crystal & space group & system & experiment & method & remark & top optical phonon [cm-1] \\
\hline
YSc2Ga2N5 & R3m & - & - & MACE-MPA-0 (machine-learned potential) & without LO-TO splitting & 607 \\
CsGeI3 & R3m & - & - & DFT-r2SCAN & without LO-TO splitting & 159 \\
tetragonal LaC2 & I4/mmm & - & - & DFT-r2SCAN & without LO-TO splitting & 1685 \\
CdZnS2 & P-4m2 & +1% biaxial strain in the (110) plane & - & DFT-PBE & without LO-TO splitting & 290 \\
nickel germanide Ni2Ge3 & P-3m1 & - & - & DFT-PBEsol & without LO-TO splitting & 209 \\
barium lanthanum aluminum germanide BaLaAl2Ge2 & Pmm2 & - & - & PET-MAD-S 1.6 (machine-learned potential) & without LO-TO splitting & 361 \\
titanium tin sulfide TiSnS4 & P-3m1 & (0001) biaxial strain, ε = +1.6% & - & PET-MAD-S 1.6+D3(BJ) (machine-learned potential) & without LO-TO splitting & 374 \\
Sb2S3 & - & sheet & - & DFT-PBE & without LO-TO splitting & 281 \\
ilmenite magnesium metastannate & - & - & - & MACE-MPA-0 (machine-learned potential) & without LO-TO splitting & 608 \\
vanadium tungsten oxide VWO5 & I4mm & - & - & PET-MAD-S 1.6 (machine-learned potential) & without LO-TO splitting & 984 \\
Zn3SeTe2 & P3m1 & - & - & Stillinger-Weber (force field) & without LO-TO splitting & 310 \\
ordered Mo0.5W0.5S2 & - & two-dimensional crystal & - & DFT-PBEsol & without LO-TO splitting & 460 \\
HfSSe & - & sheet, +1% biaxial strain in its plane & - & WC & without LO-TO splitting & 306 \\
TiN (titanium nitride) & Fm-3m & lattice fixed to that of ZrN & - & DFT-PBEsol & without LO-TO splitting & 281 \\
AlPS4 & I222 & +2.4% biaxial strain in the (001) plane, other dimensions held & - & r2SCAN+D3(BJ) & without LO-TO splitting & 579 \\
ordered Sn0.25Ge0.75 & P3m1 & under +4.5% shear between [1-100] and [11-20] & - & PET-MAD-S 1.6 (machine-learned potential) & without LO-TO splitting & 273 \\
rock-salt NaCl & Fm-3m & - & NaCl (Fm-3m): highest zone-centre phonon = 164 cm⁻¹ (film, far-infrared transmission) & DFT (LDA) & without LO-TO splitting & 195 \\
GeZrO3 & Amm2 & - & - & CHGNet 0.3.0 (machine-learned potential) & without LO-TO splitting & 601 \\
Nb-W-Mo compound NbW2Mo & Pmmm & - & - & PET-OMat-S (machine-learned potential) & without LO-TO splitting & 269 \\
Fe-Co compound FeCo3 & C2/m & - & - & PET-OMat-S (machine-learned potential) & without LO-TO splitting & 275 \\
Sb2Te3 (antimony(III) telluride) & R-3m & +3% biaxial strain parallel to (0001), zero out-of-plane strain & unstrained Sb2Te3 (rhombohedral layered tetradymite type, R-3m): highest zone-centre phonon = 165.3 cm⁻¹ (single crystal, 300 K, Raman spectroscopy) & r2SCAN+rVV10 & without LO-TO splitting & 162 \\
BrGeI2Rb & Cm & - & - & DFT-PBEsol & without LO-TO splitting & 162 \\
ordered Hf0.5Ti0.5N & Pmmn & (001) biaxial strain, ε = -3% & - & DFT-PBE & without LO-TO splitting & 618 \\
Cd6Se5Te & Cm & - & - & Stillinger-Weber (force field) & without LO-TO splitting & 255 \\
ordered Mg0.5Cd0.5Te & P-4m2 & +2.4% [001] uniaxial strain & - & PBE+D3(BJ) & without LO-TO splitting & 278 \\
Ba3O2S & I4/mmm & - & - & SevenNet-0 (machine-learned potential) & without LO-TO splitting & 272 \\
silver copper oxide AgCuO & Cmme & external pressure of 2.5 GPa & - & DFT-PBEsol & without LO-TO splitting & 670 \\
lanthanum titanium aluminum oxide LaTiAl2O6 & R32 & lattice fixed to that of LaYAl2O6 & - & DFT-PBE & without LO-TO splitting & 703 \\
Ni-Ag-Cu-Sn compound Ni3Ag2CuSn2 & Pm & - & - & MACE-MPA-0 (machine-learned potential) & without LO-TO splitting & 198 \\
MgS2SeZn2 & P3m1 & +3% biaxial strain parallel to (0001), zero out-of-plane strain & - & DFT-PBE & without LO-TO splitting & 322 \\
B2 ruthenium aluminide & - & +2.4% biaxial strain parallel to (001), zero out-of-plane strain & - & MACE-MPA-0 (machine-learned potential) & without LO-TO splitting & 258 \\
FeSSe & Pmn2_1 & (100) biaxial strain, ε = +2.4% & - & DFT-PBE & without LO-TO splitting & 363 \\